| Crystal | Symmetry | Case | Functional | Remark | net spin moment [μ_B/atom] | expt. |
|---|---|---|---|---|---|---|
| Cr2Ru2Fe2InGa | P-4m2 | 1 + 1 superlattice | N12 | - | 0.27 | - |
| PrLaS2Cl2 | No. 99 | (1+1) SL | M06-SX | - | 0.33 | - |
| AuPd3Fe2 | No. 65 | - | DFT (PBEsol) | - | 1.18 | - |
| CrInFBrCl | No. 47 | (1+1) SL | DFT (r2SCAN) | - | 0.80 | - |
| GaCo3Sc2Zr2 | No. 99 | (2+2) SL | LDA (VWN) | - | 0.14 | - |
| Co3NiSr4 | No. 25 | - | DFT (r2SCAN) | - | 0.49 | - |
| Cr4AlGa | P4/mmm | 1 + 1 superlattice | DFT (r2SCAN) | doubtful | 0.01 | - |
| Fe4InGa | P-3m1 | 1 + 1 superlattice | PBEsol+SOC | - | 1.49 | - |
| RhCoTiSi | No. 67 | (1+1) SL | DFT-LDA | - | 0.00 | - |
| AgCo4 | No. 166 | - | DFT (PBEsol) | - | 1.33 | - |
| MnMoCo2Ni4 | P4/mmm | 1 + 1 superlattice | WC | - | 0.60 | - |
| Fe4CoIr7 | Cmmm | - | HSEsol | not the ground state | 1.38 | - |
| AlCoMn2 | No. 216 | - | MS2 | - | 1.98 | saturation moment per atom = 0.515 μB (polycrystal, 5 K, SQUID VSM magnetisation) |
| Bi4Co2YLa | No. 99 | (1+1) SL | EV93 | - | 0.25 | - |
| hexagonal FeGe | P6/mmm | - | DFT (r2SCAN) | - | 1.13 | FeGe (cubic B20, P213): saturation moment per atom = 0.5 μB |
| IrFeTi2 | No. 225 | - | WC | - | 0.19 | - |